DFT results

[PET-MAD-S 1.6 (machine-learned potential)] defect chalcopyrite cadmium aluminum sulfide in I-4: V/N = 22.7 Å³/atom; vs expt.: volume 22.82 Å³/atom (diffraction)
[rev-vdW-DF2] As2 Br2 Mo1 W1 in P3m1, +1% biaxial strain in the (0001) plane: average electron effective mass = 0.49 m_0
[r2SCANh] ilmenite nickel titanium trioxide: calculated E_g = 3.48 eV
[HSE06] Al1 As2 In5 P4 in P1, +0.5% biaxial strain in the (010) plane: average electron effective mass = 0.09 m_0
[SOGGA] Ag1 Co7 in P-6m2: density of states N(E) averaged over approximately E_F ± 0.2 eV = 0.739 states/eV per atom, spin polarization near E_F = -58.30 %, largest atomic spin magnetic moment = 1.652 μ_B
[r2SCAN+D3(BJ)] As4 C5 in R3c (remark: doubtful: the cell is unstable against strain in DFT): C44 = 4.79 GPa, Poisson's ratio ν_H in the Hill approximation = 0.270
[PBEsol+D3] Ca1 O6 Sn2 Sr1 in P4/mmm: V/N = 13.0 Å³/atom
[PBEsol] TcAgF6 in R-3: E_form = -1.77 eV/atom
[mBEEF] Co8 Cu2 Ga1 In5 in I4/mmm: magnetic moment per atom = 0.66 μ_B/atom
[HSE06] Cd4SSe3 in Pmm2, on the lattice of Hg4SSe3: calculated minimum direct energy gap = 1.520 eV, reciprocal of the direction-averaged inverse hole effective mass = 0.314 m_0
[r2SCAN] Ag1 In4 Ni1 in P4/mmm: unit-cell edge length a = 3.119 Å, lattice constant c = 12.71 Å, mass per unit volume = 8.404 g/cm^3, mean NN distance = 2.892 Å, shortest Ag nearest-neighbour distance = 3.059 Å, maximum first-shell Ag–neighbour separation r_max = 3.119 Å
[r2SCAN] ordered GaP0.2As0.8 in R-3m, on the lattice of In5PAs4: density of states N(E) averaged over approximately E_F ± 0.2 eV = 0.498 states/eV per atom
[rev-vdW-DF2] Au2 Ca1 Ge1 S2 Se2 in C2, -2.4% biaxial strain in the (100) plane: reciprocal of the direction-averaged inverse hole effective mass = 0.577 m_0, ΔE vs. the undeformed cell = 3.797 meV per atom, mean biaxial stress (tension positive) = -0.990 GPa
[PBEsol] Ba1 Br2 O6 in C2/c (remark: doubtful: two programs disagree under PBEsol): average electron effective mass = 1.45 m_0
[HISS] Cu2 Dy1 Pb1 in Fm-3m: calculated E_g = 0.00 eV
[PBEsol+SOC] D03 Fe3Ga: calculated E_g = 0.00 eV
[r2SCAN] LaGeTaO6 in P42nm: mass per unit volume = 7.144 g/cm^3, mean NN distance = 1.976 Å, unit-cell edge length a = 4.861 Å, lattice constant c = 9.609 Å, mean La-site bond distance (CN = 6) = 2.379 Å
[HSE06] Mo1 Pt3 in R-3m: C13 = 162.4 GPa, C33 = 464.6 GPa, C44 = 69.17 GPa, Poisson's ratio ν_H in the Hill approximation = 0.373, polycrystalline longitudinal sound velocity = 4.519 km/s, transverse acoustic velocity v_T in polycrystalline form = 2.035 km/s
[TM] TaNb2N3 in R32: V/N = 10.8 Å³/atom
[r2SCAN+D4] C6H5BrN2 in P-1, at 2 GPa: V/N = 10.6 Å³/atom
[r2SCAN] Ga3 N2 P1 in R32, on the lattice of Ga3N2As: average electron effective mass = 0.26 m_0
[r2SCAN] Mo1 N1 Ti1 in I4_1md: V/N = 12.0 Å³/atom
[PBEsol] delafossite LaCuO2 in R-3m: average electron effective mass = 0.73 m_0
[PBEsol] Pb3GeS3Se in R3m (remark: doubtful: the gap is so narrow that the bands may be crossed or inverted): calculated minimum direct energy gap = 0.084 eV
[SevenNet-l3i5 (machine-learned potential)] Co1 Ni2 O6 Ta1 in R3: V/N = 10.7 Å³/atom
[PBEsol] La2 Mg1 O6 Ti1 in R-3: V/N = 12.0 Å³/atom; vs expt.: La2 Mg1 O6 Ti1 (P21/c): volume 12.10 Å³/atom (diffraction)
[HSE03] cadmium iron oxide in Imma: bulk modulus K = 176 GPa
[HSE06] Au2 Hf1 Se3 in C2/m: mass per unit volume = 9.266 g/cm^3, mean NN distance = 2.534 Å, unit-cell edge length a = 19.40 Å, b-axis lattice constant = 3.973 Å, lattice constant c = 7.545 Å, cell angle beta (conventional cell) = 94.16 deg
[PBEsol] monteponite (cadmium monoxide), +0.75% uniaxial strain along [001] (remark: without LO-TO splitting): highest phonon wavenumber at q = 0 (without LO–TO splitting) = 266 1/cm; vs expt.: unstrained CdO (rocksalt, Fm-3m): highest zone-centre phonon 262 cm⁻¹ (infrared measurements)
[optB88-vdW] Ti2IrSi2 in P4/mbm: calculated E_g = 0.00 eV
[PBEsol] TiVMn4 in P-3m1: E_form = -0.24 eV/atom
[r2SCAN] O6 Si2 Sn1 in C222, -1.2% biaxial strain in the (001) plane: unit-cell edge length a = 5.126 Å, b-axis lattice constant = 9.440 Å, lattice constant c = 5.963 Å, mass per unit volume = 3.118 g/cm^3, mean NN distance = 1.643 Å, shortest O nearest-neighbour distance = 1.604 Å